[r2SCAN meta-GGA] SrAl2C2 in P63/mmc: bulk modulus = 121 GPa
[r2SCAN meta-GGA] (0 0 1) RhSrGe₃ surface in P4/nmm (remark: on the Sr side of (001), next to Ge and Sr): barrier to splitting adsorbed H2 in r2SCAN = 0.35 eV, barrier to splitting gaseous H2 in r2SCAN = 0.24 eV, energy of H2's fragments side by side in r2SCAN = -0.13 eV, transition-state energy for splitting H2 in r2SCAN = 0.24 eV
[HSE06 hybrid DFT] Sn₂TiO₄ in P4₂/mbc: computed band gap = 1.96 eV; vs expt.: band gap 1.5 eV (powder, surface photovoltage spectroscopy)
[HSE06 hybrid DFT] LaCsSi₂Te₂O₁₂ in P3̄: computed band gap = 5.45 eV
[r2SCAN meta-GGA] (0001) Al₃Zr₃C₅ surface in P6₃/mmc: surface energy = 1.78 J/m2
[r2SCAN meta-GGA] (1 0 1) NiNdGe surface in Pnma (remark: on (101), nearest to Nd and Ni): energy of CH4's fragments side by side in r2SCAN = 0.14 eV
[r2SCAN meta-GGA] AlScP₂ in P3m1: energy of formation = -0.98 eV/atom
[the study of doping limits (r²SCAN, against HSE06's band edges)] Cu4SiP8 in I41/a: n-type doping limit below the conduction-band bottom = 0.44 eV, p-type doping limit above the valence-band top = 0.20 eV, higher doping limit = 0.44 eV
[r2SCAN meta-GGA] Al₁₃Zn₂Pt₅Rh₃Ni₈Ti in P1: energy of formation = -0.80 eV/atom
[r2SCAN meta-GGA] PtMgTe in F4̄3m: density = 8.98 g/cm³, energy above competing phases = 78 meV/atom, cohesive energy = 3.95 eV/atom, states at Fermi level = 0.13 per eV per atom
[r²SCAN+rVV10] Ta3Te2 in P4/nmm: computed band gap = 0.00 eV
[the study of adsorption in BEEF-vdW (on RPBE's structures)] (1 0 0) ScLuAs₂ surface in I4₁/amd: spread of the adsorption energy of O over BEEF-vdW's ensemble = 0.32 eV
[r²SCAN+rVV10] Sc₄GeTe₄ in C2/m: net moment = 0.00 μB/atom
[r2SCAN meta-GGA] AlRu₂Si in Fm3̄m: mean energy of a set of vacancies = 2.17 eV
[r²SCAN+U] (1 3 0) CuNdO₃ surface in Pnma (remark: may be polar): surface energy = 1.26 J/m2
[r2SCAN meta-GGA] Ni₁₇Ti₆Ge₄Si₃ in I4/mmm: shear modulus = 66 GPa, Young's modulus = 179 GPa
[r2SCAN meta-GGA] Mn15RuN16 in Im-3m: bulk modulus = 215 GPa
[r2SCAN meta-GGA] Cu₂MgSi₂ in I4/mmm: net moment = 0.00 μB/atom
[r²SCAN+rVV10] Ba₃Si in Cmcm, spin-paired calculation: energy of formation = -0.27 eV/atom
[r2SCAN meta-GGA] NiTiGe in Pnma: shear modulus = 92 GPa, Young's modulus = 234 GPa
[r2SCAN meta-GGA] (112̄6) LiAsO₃ surface in R3c: surface energy = 0.65 J/m2
[r2SCAN meta-GGA] Mo₇Nb₃ in C2/m: bulk modulus = 243 GPa
[r²SCAN+rVV10] Cr₂Li₂O₇ in P1̄: energy of formation = -1.99 eV/atom
[r2SCAN meta-GGA] MnCoCa₂Si₂O₁₀ in P1̄: net moment = 0.00 μB/atom